| crystal | symmetry | system | functional | calculated max. energy gap near EF [eV] | calculated occupied-unoccupied gap [eV] | measured |
|---|---|---|---|---|---|---|
| AlCu2GaO4 | P-3m1, No. 164 | -3% biaxial strain in the (0001) plane | r2SCANh | 2.652 | 2.652 | unstrained CuAl0.5Ga0.5O2 (alloy, R-3m): band gap 2.84 eV (optical absorption) |
| Mg2Se3Sn | Immm, No. 71 | Ga dopant on a Sn site (Ga_Sn), 1 out of 5 | r2SCAN | 0.786 | 0.000 | - |